{"compound": "bromoform (CHBr3)", "space_group": "No. 173", "system": "under 1.5 GPa", "method": "DFT-LDA", "volume [Å³/atom]": 19.7}
{"compound": "trigonal Re2SSeTe2", "space_group": "No. 156", "method": "rVV10", "remark": "without LO-TO splitting", "highest zone-center phonon [cm-1]": 348}
{"compound": "cubic ZrIrCo4", "space_group": "No. 216", "system": "uniaxially strained by +0.5% along [001]", "method": "PBEsol+SOC", "magnetic moment [μB/atom]": 0.98}
{"compound": "tetragonal TiTaNiCu2", "space_group": "No. 129", "system": "ε_biax = -3.6% in the (110) plane", "method": "GGA-PBEsol", "density of states within about 0.2 eV of the Fermi level [states/eV per atom]": 0.565, "energy relative to the unstrained cell [meV/atom]": 41.25, "mean in-plane stress, positive in tension [GPa]": -14.37}
{"compound": "orthorhombic Nb6AgAu3", "space_group": "No. 38", "method": "DFT-LDA", "density of states within about 0.2 eV of the Fermi level [states/eV per atom]": 0.736}
{"compound": "YCu2BiO2Se2", "space_group": "Cmm2", "system": "at 15 GPa", "method": "GW (G0W0@r2SCAN)", "calculated smallest direct gap [eV]": 2.397}
{"compound": "tetragonal Ga4AlP5", "space_group": "No. 119", "system": "under 3 GPa", "method": "DD-r2SCANH", "calculated band gap [eV]": 2.28}
{"compound": "cubic Mg6BiSbN", "space_group": "No. 216", "method": "GGA-PBEsol", "density of states within about 0.2 eV of the Fermi level [states/eV per atom]": 0.410}
{"compound": "XeC2O4F2", "space_group": "C2/m", "system": "at 1.5 GPa", "method": "HSE06+D3(BJ)", "lowest optical phonon at the zone centre (negative if imaginary) [cm⁻¹]": 63.97}
{"compound": "In4Ga2AlP7", "space_group": "R3m", "method": "SCAN+rVV10", "remark": "doubtful: it includes the strain energy of another functional's geometry", "formation energy [eV/atom]": -0.38}
{"compound": "monoclinic C6H4Br2O2S", "space_group": "No. 7", "method": "rVV10", "calculated smallest direct gap [eV]": 2.733}
{"compound": "Ca2Li4Zn3Ga", "space_group": "P-4m2", "method": "MACE-MPA-0 (machine-learned potential)", "volume [Å³/atom]": 20.7}
{"compound": "ScOI", "space_group": "C2/m", "system": "-1% biaxial strain in the (100) plane", "method": "PET-MAD-S 1.6+D3(BJ) (machine-learned potential)", "volume [Å³/atom]": 21.8}
{"compound": "cubic WMo7", "space_group": "No. 225", "method": "rVV10", "volume [Å³/atom]": 16.4}
{"compound": "cubic Mg2RuH6", "space_group": "No. 225", "system": "uniaxially strained by +1% along [111]", "method": "GGA-PBEsol", "volume [Å³/atom]": 7.9}
{"compound": "GeSi3C3", "space_group": "R3m", "system": "at 2.5 GPa", "method": "GGA-PBEsol", "calculated band gap [eV]": 0.00}
{"compound": "tetragonal Mn3Fe3Co2Ni2", "space_group": "No. 99", "system": "ε_biax = -2.25% in the (001) plane", "method": "GGA-PBEsol", "remark": "doubtful", "magnetic moment [μB/atom]": 0.67}
{"compound": "monoclinic Na2BaPb2Te4", "space_group": "No. 12", "method": "PET-OMat-S (machine-learned potential)", "lowest optical phonon at the zone centre (negative if imaginary) [cm⁻¹]": 25.49}
{"compound": "monoclinic In2Se3S2", "space_group": "No. 8", "method": "r2SCAN+D3(BJ)", "volume [Å³/atom]": 25.4}
{"compound": "tetragonal Zr2FeIr", "space_group": "No. 123", "method": "GGA-PBEsol", "calculated band gap [eV]": 0.00}
{"compound": "tetragonal CsTlSe", "space_group": "No. 129", "method": "SCAN", "formation energy [eV/atom]": -0.83}
{"compound": "monoclinic Ba2SrPbS4", "space_group": "No. 10", "method": "r²SCAN", "volume [Å³/atom]": 30.0}
{"compound": "tetragonal Hf4Fe3Ir", "space_group": "No. 123", "method": "GGA-PBEsol", "elastic constant C33 [GPa]": 269.4, "elastic constant C44 [GPa]": 67.50, "largest spin moment on one atom [μB]": 0.569, "Poisson's ratio (Hill average)": 0.352, "longitudinal speed of sound in a polycrystal [km/s]": 4.373, "transverse speed of sound in a polycrystal [km/s]": 2.087}
{"compound": "cubic PtAg3", "space_group": "No. 221", "method": "GGA-PBEsol", "volume [Å³/atom]": 16.1}
{"compound": "andalusite (Al2SiO5)", "system": "[100], [001] shear strain component = +3.6%", "method": "HSE", "calculated smallest direct gap [eV]": 6.817, "experimental value": "unstrained Al2SiO5 (andalusite, Pnnm): band gap 9.2 eV (300 K, normal-incidence specular reflectance)"}
{"compound": "B8 baria", "system": "ε_biax = -1.6% in the (11-20) plane", "method": "revM06", "calculated band gap [eV]": 5.39, "experimental value": "unstrained BaO (Fm-3m): band gap 3.8 eV"}
{"compound": "trigonal RuCu3Al6", "space_group": "No. 156", "method": "PET-OMat-S (machine-learned potential)", "lowest optical phonon at the zone centre (negative if imaginary) [cm⁻¹]": 83.86}
{"compound": "tetragonal Ti4VN4", "space_group": "No. 87", "method": "RPA@r2SCAN", "formation energy [eV/atom]": -1.56}
{"compound": "tetragonal NpNi2Ge2", "space_group": "No. 123", "system": "uniaxially strained by +0.5% along [001]", "method": "HSE", "calculated band gap [eV]": 0.00}
{"compound": "triclinic C6H10Cl4N4Sn", "space_group": "No. 2", "system": "under 1.5 GPa", "method": "DFT-LDA", "calculated smallest direct gap [eV]": 1.531}
{"compound": "monoclinic elemental selenium", "space_group": "No. 4", "method": "GW (G0W0@r2SCAN)", "calculated smallest direct gap [eV]": 0.919, "experimental value": "Se (P3221): smallest direct gap 1.95 eV (at an unstated temperature)"}
{"compound": "B-ditantalum pentoxide", "space_group": "No. 15", "method": "HSE", "shortest distance from O to its first shell of neighbours [Å]": 1.834, "longest distance from O to its first shell of neighbours [Å]": 2.147}